compound, space group, case, functional, remark, result, expt.
Hf3VP4, P3m1, -, PBEsol, without LO-TO splitting, highest-frequency Γ mode without LO–TO splitting 411 1/cm, -
Cu2GeTe3, Imm2, -, LDA, -, "near-Fermi-level density of states (DOS, window half-width ≈ 0.2 eV) 0.183 states/eV per atom", -
Ti3Cu4, I4/mmm, "+2% biaxial strain in the (001) plane, other dimensions held", PBEsol+DMFT, -, largest lasting magnetic moment of any d shell in the paramagnetic regime 0.377 Bohr magnetons; largest instantaneous d-electron local moment 1.700 Bohr magnetons; mass enhancement factor 1.345, -
Li2PbBr4, C2/m, -, r²SCAN, -, calculated density 4.205 g/cm3; mean nearest-neighbour distance 2.591 Å; a 13.92 Å; lattice parameter b 4.442 Å; c 7.112 Å; β (conventional cell) 103.9 deg, -
CuAu-ordered CuAlSe2, P-4m2, -, PET-OMAD-S (machine-learned potential), -, cell volume per atom 21.3 Å³ per atom, CuAlSe2 (I-42d): volume = 21.54 Å³/atom (diffraction)
TaNi6Tl, P4/mmm, -, BEEF-vdW, -, cell volume per atom 13.2 Å³ per atom, -
Ta2TiRh9, P-3m1, -, optB88-vdW, doubtful: it includes the strain energy of another functional's geometry, formation energy from the elements -0.62 eV/atom, -
zinc-blende ZnS, -, -1% uniaxial strain along [001], r2SCAN+D4, -, theoretical band-gap energy 2.73 eV, "unstrained ZnS (β, zincblende, F-43m): band gap = 3.84 eV"
InLa2Zn3Al4, P-4m2, -, PBEsol, -, formation energy from the elements -0.42 eV/atom, -
CaFeOS, P21, -, HSE06, -, formation energy from the elements -1.99 eV/atom, -
NbSi5C6, P3m1, -, PET-MAD-S 1.6 (machine-learned potential), without LO-TO splitting, highest-frequency Γ mode without LO–TO splitting 881 1/cm, -
PdFe8, I4/mmm, -, PET-OMat-S (machine-learned potential), -, formation energy from the elements 0.03 eV/atom, -
MgPtCuTl, F-43m, -, PET-OMAD-S (machine-learned potential), -, elastic modulus C11 106.5 GPa; elastic modulus C12 109.8 GPa; elastic modulus C44 48.63 GPa, -
In5GaS8, I-4, -1% uniaxial strain along [110], r2SCAN+D3(BJ)-ATM, -, "near-Fermi-level density of states (DOS, window half-width ≈ 0.4 eV) 0.242 states/eV per atom; energy difference ΔE with respect to the unstrained lattice 0.474 meV per atom; uniaxial stress σ (positive in tension) -0.661 GPa", -
CdY2Ag, P4/mmm, "+2.4% biaxial strain in the (001) plane, other dimensions held", PBEsol, "doubtful: differences from other cells or methods may come from unequal k-meshes, smearings or other settings; without LO-TO splitting", highest-frequency Γ mode without LO–TO splitting 138 1/cm, -
WPt3In2, P4/mmm, on the lattice of WNi3In2, PBEsol, -, frequency of the lowest Γ-point optical mode (negative values denote imaginary frequencies) 81.89 1/cm, -
Mg5Y, P4/mmm, -, BEEF-vdW, -, cell volume per atom 24.2 Å³ per atom, -
HfOHI, R-3m, -, r2SCAN+D3(BJ), -, frequency of the lowest Γ-point optical mode (negative values denote imaginary frequencies) 53.44 1/cm, -
SrGaB2O6, R-3, -, MACE-MPA-0 (machine-learned potential), -, cell volume per atom 11.9 Å³ per atom, -
Ta3V3Se4, Amm2, -, HSE06, doubtful: it includes the strain energy of another functional's geometry, formation energy from the elements -0.58 eV/atom, -
LaPt4Ag, F-43m, -, optB88-vdW, -, cell volume per atom 19.0 Å³ per atom, -
SrHg3Ga, I4mm, -0.75% uniaxial strain along [100], r2SCAN+SOC, -, "near-Fermi-level density of states (DOS, window half-width ≈ 0.2 eV) 0.405 states/eV per atom", -
BaGa2O4, P6322, -, SevenNet-0 (machine-learned potential), -, frequency of the lowest Γ-point optical mode (negative values denote imaginary frequencies) -97.80 1/cm, -
Ta4AuC2S, P-6m2, -, PBEsol, -, "frequency of the lowest Γ-point optical mode (negative values denote imaginary frequencies) 63.01 1/cm; ρ_ab (phonon-limited, 300 K) 26.16 uOhm cm; phonon-limited resistivity along the c axis at 300 K 84.38 uOhm cm; electron-phonon coupling constant λ 0.472; electron mean free path at 300 K 5.151 nm", -